Computed values

| Crystal | Space group | Case | Theory | Result | measured |
|---|---|---|---|---|---|
| Ge₂P₂Te₅ | P3̄m1 | - | r2SCAN+rVV10 | density ρ 5.947 g/cm³; mean distance to the closest neighbouring atom 2.841 Å; lattice constant a 4.037 Å; lattice parameter c 16.72 Å; mean P-site bond distance (CN = 6) 2.834 Å | - |
| trirutile iron(II) tantalate | - | - | PBE | density ρ 7.995 g/cm³; mean distance to the closest neighbouring atom 2.009 Å; lattice constant a 4.833 Å; lattice parameter c 9.137 Å; mean Fe-site bond distance (CN = 6) 2.141 Å | density = 7.9 g/cm³ (tapiolite), a = 4.76, c = 9.201 Å (diffraction) |
| titanium lead sulfide (Ti₃Pb₂S₂) | R3̄m | - | PBEsol | density ρ 7.364 g/cm³; mean distance to the closest neighbouring atom 2.529 Å; lattice constant a 5.846 Å; lattice parameter c 14.22 Å; mean Ti-site bond distance (CN = 2) 2.375 Å | - |
| spinel CdIn2O4 | Fd-3m | +1% uniaxial strain along [110] | PBE | density ρ 6.616 g/cm³; mean distance to the closest neighbouring atom 2.216 Å; minimum distance from Cd to its nearest neighbors 2.235 Å; largest Cd–ligand distance in the first coordination shell 2.240 Å; avg. transverse strain εT -0.336 % | unstrained CdIn2O4 (spinel, Fd-3m): density = 6.92 g/cm³ (powder) |
| intermetallic InPb | Pm3̄m | - | PBEsol | density ρ 9.657 g/cm³; mean distance to the closest neighbouring atom 3.301 Å; lattice constant a 3.811 Å; mean Pb-site bond distance (CN = 8) 3.301 Å | - |
| ZnCdSeTe | P3m1 | - | PBE | density ρ 5.386 g/cm³; mean distance to the closest neighbouring atom 2.585 Å; lattice constant a 4.370 Å; lattice parameter c 7.164 Å; mean Zn-site bond distance (CN = 4) 2.631 Å | - |
| intermetallic IrNi₂ | I4/mcm | - | PBE | density ρ 12.67 g/cm³; mean distance to the closest neighbouring atom 2.390 Å; lattice constant a 5.680 Å; lattice parameter c 5.032 Å; mean Ni-site bond distance (CN = 5) 2.478 Å | - |
| intermetallic MgAl₃ | Cmmm | - | PBEsol | density ρ 2.494 g/cm³; mean distance to the closest neighbouring atom 2.909 Å; lattice constant a 5.818 Å; lattice parameter b 8.196 Å; lattice parameter c 2.939 Å; mean Mg-site bond distance (CN = 12) 2.915 Å | - |
| TiTaO4 | P-4m2 | - | PBEsol | density ρ 8.053 g/cm³; mean distance to the closest neighbouring atom 1.977 Å; lattice constant a 3.459 Å; lattice parameter c 5.047 Å; mean Ti-site bond distance (CN = 4) 1.987 Å | - |
| vanadium hafnium niobium oxide (VHf₂NbO₈) | I4̄ | - | r2SCAN | density ρ 8.112 g/cm³; mean distance to the closest neighbouring atom 1.952 Å; lattice constant a 4.987 Å; lattice parameter c 10.35 Å; mean V-site bond distance (CN = 4) 1.945 Å | - |
| intermetallic RhCo | Fd3̄m | - | PBE | density ρ 10.49 g/cm³; mean distance to the closest neighbouring atom 2.626 Å; lattice constant a 7.427 Å | - |
| copper aluminum diselenide (CuAlSe₂) | Amm2 | - | rev-vdW-DF2 | density ρ 5.061 g/cm³; mean distance to the closest neighbouring atom 2.500 Å; lattice constant a 3.543 Å; lattice parameter b 3.541 Å; lattice parameter c 12.99 Å; mean Se-site bond distance (CN = 5) 2.581 Å | CuAlSe2 (chalcopyrite, I-42d): density = 4.69 g/cm³ (298 K) |